Computed values

| Compound | Space group | Method | Remark | Theoretical bandgap energy [eV] | measured |
|---|---|---|---|---|---|
| BeB₂CN₄ | P1 | HSE | - | 4.10 | - |
| NdNOF₄ | P2₁/m | r2SCANh | 4f levels left out | 4.35 | - |
| MgGeTeO₆ | P312 | G0W0 with spin-orbit coupling | - | 5.63 | - |
| GaSeCl | P3̄m1 | an optimally tuned hybrid with spin-orbit coupling | - | 4.29 | - |
| 2H-MoTe₂ | P6₃/mmc | optB86b-vdW | - | 0.71 | band gap = 1.0 eV (2H, indirect, bulk) |
| BS | C2/m | HSE | - | 3.36 | BS (rhombohedral layered r-BS, R-3m): band gap = 3.1 eV (powder, 300 K, UV-visible absorption spectroscopy) |
| Ag6MoSiO8 | I41/amd | HSE | - | 0.70 | - |
| BiBO₃ | R3̄c | HSE | - | 3.73 | - |
| Zn₃AsP | Pmm2 | HSE | - | 0.00 | - |
| Ag₂ZnGeTe₄ | Pc | r2SCAN+rVV10 | - | 0.49 | - |
| CuAsS₂ | R3̄ | HSE | - | 1.58 | - |
| LuRhGe2 | Pnma | HSE | - | 0.00 | - |
| FeHfTe | F4̄3m | HSE | - | 1.83 | - |
| W2SeS3 | P-6m2 | HSE | - | 1.39 | - |
| MgAl2 | P63/mmc | r²SCAN | - | 0.00 | - |
| Bi₂TiO₅ | Cmc2₁ | DD-RSH-CAM with spin-orbit coupling | - | 4.41 | - |